{"formula": "V₂CAs", "sg": "P6₃/mmc, #194", "xc": "OFR2", "longitudinal speed of sound [km/s]": 7.58, "transverse speed of sound [km/s]": 4.34, "Debye temperature [K]": 628, "experiment": "Debye temperature 444 K (211 MAX phase, calorimetric)"}
{"formula": "rock-salt LiCl", "sg": "Fm-3m", "xc": "revPBE", "longitudinal speed of sound [km/s]": 5.06, "transverse speed of sound [km/s]": 2.95, "Debye temperature [K]": 367, "experiment": "longitudinal speed of sound 5.26 km/s (298 K), transverse speed of sound 3.058 km/s (298 K), Debye temperature 420 K (from measurements near half the Debye temperature)"}
{"formula": "rutile tin dioxide", "sg": "P4₂/mnm, #136", "xc": "vdW-DF2", "longitudinal speed of sound [km/s]": 6.32, "transverse speed of sound [km/s]": 3.48, "Debye temperature [K]": 476, "experiment": "longitudinal speed of sound 7.02 km/s (rutile), transverse speed of sound 3.809 km/s (single crystal, Voigt-Reuss-Hill average of ultrasonic elastic constants), Debye temperature 570 K"}
{"formula": "β-iron selenide", "sg": "P4/nmm, #129", "xc": "PBE+D3", "longitudinal speed of sound [km/s]": 3.42, "transverse speed of sound [km/s]": 2.07, "Debye temperature [K]": 242, "experiment": "Debye temperature 223 K (in the orthorhombic phase below about 90 K, from the low-temperature heat capacity, on a single crystal)"}
{"formula": "Ag", "sg": "Fm-3m", "xc": "OFR2", "longitudinal speed of sound [km/s]": 3.88, "transverse speed of sound [km/s]": 1.73, "Debye temperature [K]": 224, "experiment": "longitudinal speed of sound 3704 m/s (isotropic, derived from tabulated elastic moduli), transverse speed of sound 1590 m/s (from measured elastic properties), Debye temperature 220 K (approximate, rounded value)"}
{"formula": "LiNbO3-type lithium tantalate", "xc": "r²SCAN+D3", "longitudinal speed of sound [km/s]": 5.93, "transverse speed of sound [km/s]": 3.56, "Debye temperature [K]": 537, "experiment": "longitudinal speed of sound 6.19 km/s, transverse speed of sound 3.514 km/s (trigonal, 298 K, Hill average of single-crystal elastic constants), Debye temperature 527.6 K (trigonal, 298 K, from elastic constants, Hill average of single-crystal elastic constants)"}
{"formula": "LaCoGe₃", "sg": "I4mm, #107", "xc": "r2SCAN", "longitudinal speed of sound [km/s]": 4.95, "transverse speed of sound [km/s]": 2.83, "Debye temperature [K]": 353}
{"formula": "fluorite-type AuIn₂", "xc": "vdW-DF3-opt2", "longitudinal speed of sound [km/s]": 2.93, "transverse speed of sound [km/s]": 1.36, "Debye temperature [K]": 158, "experiment": "Debye temperature 187 K (CaF2 type, calorimetric, from 1.4-4.2 K heat capacity, low-temperature calorimetry)"}
{"formula": "PtHg", "sg": "P4/mmm, #123", "xc": "SCAN", "longitudinal speed of sound [km/s]": 3.34, "transverse speed of sound [km/s]": 1.23, "Debye temperature [K]": 159, "experiment": "PtHg (tetragonal, P4/mmm): Debye temperature 206 K (from recoil-free fraction, in two-phase PtHg/Hg2Pt sample, 199Hg Mössbauer spectroscopy)"}
{"formula": "bcc iron", "sg": "Im3̄m, #229", "xc": "r²SCAN+D3", "longitudinal speed of sound [km/s]": 5.86, "transverse speed of sound [km/s]": 2.94, "Debye temperature [K]": 426, "experiment": "longitudinal speed of sound 5960 m/s, transverse speed of sound 3.24 km/s (α, 298 K), Debye temperature 457 K (bcc, 0 K, calorimetric)"}
{"formula": "A15 V₃Ir", "sg": "Pm3̄n, #223", "xc": "LAK", "longitudinal speed of sound [km/s]": 6.42, "transverse speed of sound [km/s]": 3.62, "Debye temperature [K]": 497, "experiment": "Debye temperature 460 K (A15)"}
{"formula": "LaTi2Al20", "sg": "Fd-3m", "xc": "rev-vdW-DF2", "longitudinal speed of sound [km/s]": 7.17, "transverse speed of sound [km/s]": 4.36, "Debye temperature [K]": 554}
{"formula": "K2NiF4-type distrontium ruthenate", "xc": "optB86b-vdW", "longitudinal speed of sound [km/s]": 6.28, "transverse speed of sound [km/s]": 3.34, "Debye temperature [K]": 463, "experiment": "Debye temperature 465 K (300 K, from elastic constants by resonant ultrasound spectroscopy)"}
{"formula": "rutile CrO2", "sg": "P42/mnm", "xc": "rVV10", "longitudinal speed of sound [km/s]": 8.97, "transverse speed of sound [km/s]": 4.85, "Debye temperature [K]": 740}
{"formula": "YNiSi₃", "sg": "Cmmm, #65", "xc": "BEEF-vdW", "longitudinal speed of sound [km/s]": 7.07, "transverse speed of sound [km/s]": 4.27, "Debye temperature [K]": 552, "experiment": "Debye temperature 466 K (orthorhombic Cmmm, single crystal, calorimetric, thermal relaxation calorimetry)"}
{"formula": "Nb", "sg": "Im-3m", "xc": "PBE+D3", "longitudinal speed of sound [km/s]": 5.02, "transverse speed of sound [km/s]": 1.85, "Debye temperature [K]": 233, "experiment": "longitudinal speed of sound 5.1 km/s (298 K), transverse speed of sound 2.149 km/s (cubic, 0 K), Debye temperature 275 K (bcc, 298 K)"}
{"formula": "face-centered cubic nickel", "xc": "revPBE+D3", "longitudinal speed of sound [km/s]": 6.33, "transverse speed of sound [km/s]": 3.48, "Debye temperature [K]": 523, "experiment": "longitudinal speed of sound 6040 m/s (298 K), transverse speed of sound 2.972 km/s (commercially pure), Debye temperature 375 K (fcc)"}
{"formula": "rock salt titanium nitride", "xc": "rVV10", "longitudinal speed of sound [km/s]": 9.85, "transverse speed of sound [km/s]": 5.85, "Debye temperature [K]": 900, "experiment": "longitudinal speed of sound 9.4 km/s (Brillouin scattering), transverse speed of sound 5.72 km/s (Brillouin scattering), Debye temperature 636 K (B1, calorimetric, computed per mole of metal atoms only, low-temperature specific heat)"}
{"formula": "BaSn₅", "sg": "P6/mmm, #191", "xc": "BLYP", "longitudinal speed of sound [km/s]": 2.54, "transverse speed of sound [km/s]": 1.12, "Debye temperature [K]": 108, "experiment": "Debye temperature 182.5 K (hexagonal, AlB2-derived variant, single crystal, calorimetric, relaxation heat capacity)"}
{"formula": "zinc blende gallium arsenide", "sg": "F4̄3m, #216", "xc": "LAK", "longitudinal speed of sound [km/s]": 5.13, "transverse speed of sound [km/s]": 3.17, "Debye temperature [K]": 359, "experiment": "longitudinal speed of sound 5.24 km/s, transverse speed of sound 3.35 km/s (single crystal, 300 K, piezoelectrically active shear mode), Debye temperature 345 K (cubic, 300 K)"}
{"formula": "barium manganese arsenide", "sg": "I4/mmm, #139", "xc": "rVV10", "longitudinal speed of sound [km/s]": 3.92, "transverse speed of sound [km/s]": 2.24, "Debye temperature [K]": 261, "experiment": "Debye temperature 246 K (tetragonal ThCr2Si2-type, calorimetric, low-temperature heat capacity)"}
{"formula": "corundum-type titanium(III) oxide", "xc": "optB86b-vdW", "longitudinal speed of sound [km/s]": 8.62, "transverse speed of sound [km/s]": 4.38, "Debye temperature [K]": 671, "experiment": "longitudinal speed of sound 8.535 km/s (α-Al2O3 type, 296 K, Hill average of single-crystal constants, ultrasonic pulse), transverse speed of sound 4.543 km/s (α-Al2O3 type, 296 K, Hill average of single-crystal constants, ultrasonic pulse), Debye temperature 691.7 K (α-Al2O3 type (trigonal), single crystal, 296 K, from elastic constants, from Hill average moduli, ultrasonic pulse)"}
{"formula": "FeO", "sg": "Fm-3m", "xc": "r²SCAN+U", "longitudinal speed of sound [km/s]": 6.39, "transverse speed of sound [km/s]": 3.13, "Debye temperature [K]": 469, "experiment": "longitudinal speed of sound 6.35 km/s (rock salt, polycrystal), transverse speed of sound 3.06 km/s (rock salt, polycrystal), Debye temperature 494 K (rock salt, 298 K, from elastic constants, nonstoichiometric Fe(1-x)O, velocity of sound)"}
{"formula": "CsCl-type thallium bromide", "xc": "rVV10", "longitudinal speed of sound [km/s]": 2.37, "transverse speed of sound [km/s]": 1.20, "Debye temperature [K]": 126, "experiment": "longitudinal speed of sound 2.139 km/s (CsCl type, single crystal, 300 K, Hill average of single-crystal constants, ultrasonic pulse), transverse speed of sound 1.096 km/s (CsCl type, single crystal, 298 K, Hill average of single-crystal constants, ultrasonic pulse), Debye temperature 114 K (from elastic constants)"}